With r2SCAN+rVV10, we obtain for ZrPdSn (space group F-43m) a volume per atom of 21.2 A^3/atom. In experiments on it, the volume is 21.05 Å³/atom (diffraction).
Calculations on Cs₅Co₂O₆(O₂) (space group Immm) with r2SCAN+U yield a calculated smallest direct gap of 0.98 eV.